Calculated properties

crystal	space group	case	theory	remark	top zone-centre optical mode [cm⁻¹]	experimental value
In2AlBAs4	Amm2, orthorhombic	external pressure of 3 GPa	GGA-PBEsol	without LO-TO splitting	554	-
B4PAsSb2	R3m, rhombohedral	+1% strain along [11-20], no Poisson relaxation	r²SCAN	without LO-TO splitting	754	-
LaGaSe2	P21	-	PET-OMAD-S (machine-learned potential)	without LO-TO splitting	202	-
Zn3AsI3	Pm, monoclinic	-	r²SCAN	without LO-TO splitting	282	-
MgLiVO4	Cmcm, orthorhombic	external pressure of 5 GPa	GGA-PBEsol	without LO-TO splitting	923	-
Ga2Al3O8	C2/m, monoclinic	(010) plane strained biaxially by -2%	SevenNet-0 (machine-learned potential)	without LO-TO splitting	738	-
NiSi	Pmmn, orthorhombic	-	HSE	without LO-TO splitting	420	NiSi (Pnma): highest zone-centre phonon 398 cm⁻¹ (film, Raman scattering at room temperature)
PbCdSe2	R3m, rhombohedral	at the lattice parameters of HgCdSe2	GGA-PBEsol	without LO-TO splitting	229	-
KPd2H	Fd-3m, cubic	-	MACE-MPA-0 (machine-learned potential)	without LO-TO splitting	1111	-
Rh2PtCuAl4	C222, orthorhombic	-	MACE-MPA-0 (machine-learned potential)	without LO-TO splitting	418	-
Pb2SnS2Se	P3m1, trigonal	-	optPBE-vdW	without LO-TO splitting	223	-
Fe3Ga	Immm, orthorhombic	-	HSE	without LO-TO splitting	267	-
CoB	Pnma, orthorhombic	strained +1.5% in shear between [001] and [010]	MACE-MPA-0 (machine-learned potential)	without LO-TO splitting	662	-
Ba2Ta2O7	Imma, orthorhombic	-	r²SCAN	without LO-TO splitting	847	-
ordered W0.5Mo0.5O3	R3m, rhombohedral	external pressure of 2 GPa	HSE	without LO-TO splitting	1104	-
Li2BeSiTe4	I-4	-	r²SCAN	without LO-TO splitting	435	-
DyAu3Ga2	P6/mmm, hexagonal	-	MACE-MPA-0 (machine-learned potential)	without LO-TO splitting	212	-
Be2Mg2Se3Te	R3m	+2% uniaxial strain along [1-100], other dimensions held	GGA-PBEsol	without LO-TO splitting	538	-
K2PtS2	Immm, orthorhombic	(010) plane strained biaxially by +3%	GGA-PBEsol	without LO-TO splitting	344	-
CaMn2P2	P-3m1, trigonal	-	HSE	doubtful: it relaxed to a cell whose proportions differ from the given one's by over 8%; without LO-TO splitting	275	-
Na2ScAsS4	P2/m, monoclinic	-	HSE	without LO-TO splitting	332	-
SrCuH3	Cmc21	at 5 GPa	r²SCAN	without LO-TO splitting	1638	-
PbTe	P63/mmc, hexagonal	-1.6% uniaxial strain parallel to [11-20]	r²SCAN	without LO-TO splitting	109	unstrained PbTe (rock salt, Fm-3m): highest zone-centre phonon 18 cm⁻¹ (5 K, optical spectroscopy)
NbAlCo4	F-43m, cubic	-	r²SCAN	without LO-TO splitting	399	-